Computed values

Q: What does DFT (PBE) give for the bcc Fe (110) surface (film 12.0 angstroms in thickness)?
A: The magnetic moment is 2.33 μB/atom.

Task: estimate the DFT-LDA result for a sheet of V2CO2 in I-4m2 (1 layer).
Answer: magnetic moment 0.14 μB/atom

Q: What does DFT (r2SCAN) give for the L11 CuNi (11-20) surface (film 4.9 angstroms in thickness)?
A: The magnetic moment is 0.29 μB/atom.

Q: What does LDA (VWN)+U give for rhombohedral CrCl3 in R-3?
A: The magnetic moment is 0.75 μB/atom.
In experiments on it, the saturation moment per atom is 0.75 μB (rhombohedral low-temperature phase, in a saturating field, 2 K, magnetization).